Computed values

Au₂InSb [No. 11]
functional: AM05
remark: doubtful: it includes the strain energy of another functional's geometry
formation energy: -0.09 eV per atom

BaAl2ZrO6 [Imm2]
functional: SevenNet-0 (machine-learned potential)
formation energy: -2.93 eV per atom

corundum-type Tl₂O₃
functional: PBE
formation energy: -0.64 eV per atom
measured: Tl2O3 (Mn2O3 type (D5_3), Ia-3): formation enthalpy = -394.6 kJ/mol (298 K)

In₅Cl₉ [No. 167], under 6 GPa pressure
functional: HSE06@PBE
theoretical smallest direct gap: 2.902 eV

WNb2Mo3Co7 [R3m]
functional: r2SCAN
density of states within about 0.4 eV of the Fermi level: 1.014 states/eV per atom
spin polarisation near the Fermi level: -23.93 %
largest spin moment on one atom: 1.905 μB

Ti₃VO₈ [No. 115]
functional: rSCAN
remark: doubtful: it includes the strain energy of another functional's geometry
formation energy: -3.18 eV per atom

BiFeO₃ [No. 161], (0001) biaxial strain, ε = +1%
functional: PBEsol
remark: not the ground state
net magnetic moment: 0.65 μB per atom
measured: BiFeO3 (perovskite): saturation moment per atom = 0.01 μB (in a saturating field, 5 K, weak ferromagnetism of canted antiferromagnet, epitaxial film, SQUID magnetometry)

antifluorite Be₂C, uniaxial [110] strain of -1.5%
functional: PBEsol
remark: without LO-TO splitting
highest zone-center phonon frequency: 731 cm⁻¹

B2 MgAg
functional: r2SCAN
volume: 18.0 Å³ per atom
measured: volume = 18.00 Å³/atom (diffraction)

CuGaW₂O₈ [No. 3], uniaxial [001] strain of -1.2%
functional: PBEsol
energy relative to the unstrained cell: 1.069 meV/atom
uniaxial stress, positive in tension: -2.654 GPa

Zr₂CN [No. 166], +3% biaxial strain parallel to (0001), zero out-of-plane strain
functional: LDA
density of states within about 0.2 eV of the Fermi level: 0.271 states/eV per atom
mean Fermi velocity: 7.735 10⁵ m/s

Tl₂MnGeTe₄ [No. 121]
functional: RPBE
net magnetic moment: 0.00 μB per atom

fluorite-type BaF₂
functional: LDA
Poisson's ratio (Hill average): 0.337
longitudinal speed of sound in a polycrystal: 4.560 km/s
transverse speed of sound in a polycrystal: 2.261 km/s
elastic Debye temperature: 285.7 K
measured: Poisson's ratio = 0.31 (fluorite), longitudinal speed of sound = 4.35 km/s (fluorite, polycrystal), transverse speed of sound = 2.284 km/s (fluorite, 298 K, Hill average, pulse superposition), Debye temperature = 283 K (cubic)

Ti₃MoSi₈ [No. 21], +1% biaxial strain parallel to (001), zero out-of-plane strain
functional: PBEsol
mean distance to the nearest neighbour: 2.514 Å
shortest distance from Si to its first shell of neighbours: 2.499 Å
longest distance from Si to its first shell of neighbours: 3.209 Å

HfWAlC [No. 187]
functional: PBEsol
lattice constant a: 3.106 Å
lattice constant c: 13.84 Å
density: 11.53 g/cm³
mean distance to the nearest neighbour: 2.335 Å
shortest distance from Al to its first shell of neighbours: 2.780 Å
longest distance from Al to its first shell of neighbours: 3.106 Å

ZnGeN₂ [No. 160]
functional: PET-OMat-S (machine-learned potential)
shear modulus (Hill average): 78.09 GPa
Young's modulus (Hill average): 198.0 GPa
elastic constant C11: 265.7 GPa
elastic constant C12: 95.63 GPa
elastic constant C13: 66.73 GPa
elastic constant C33: 288.0 GPa

TiNbN2 [P4/mmm]
functional: PBEsol
remark: doubtful: it includes the strain energy of another functional's geometry
formation energy: -1.61 eV per atom

Li₂GaAlO₄ [No. 20], (001) biaxial strain, ε = -2%
functional: SevenNet-0+D3(BJ) (machine-learned potential)
volume: 10.7 Å³ per atom

ordered Zr₀.₅Ti₀.₅Cu [No. 8]
functional: LDA
remark: doubtful: it includes the strain energy of another functional's geometry
formation energy: -0.05 eV per atom

MnPdOSe [No. 8]
functional: PBEsol
theoretical band gap: 0.00 eV

HfV₃O₈ [No. 6]
functional: LDA
net magnetic moment: 0.25 μB per atom

Mg₂CdPb [No. 216]
functional: PBE
density of states within about 0.2 eV of the Fermi level: 0.405 states/eV per atom

zinc-blende GaN, uniaxial [111] strain of +3%
functional: PBE
remark: without LO-TO splitting
highest zone-center phonon frequency: 507 cm⁻¹
measured: unstrained GaN (F-43m): highest zone-centre phonon = 552 cm⁻¹

Ta₂NbRu₃ [No. 123]
functional: PET-MAD-S 1.6 (machine-learned potential)
volume: 15.9 Å³ per atom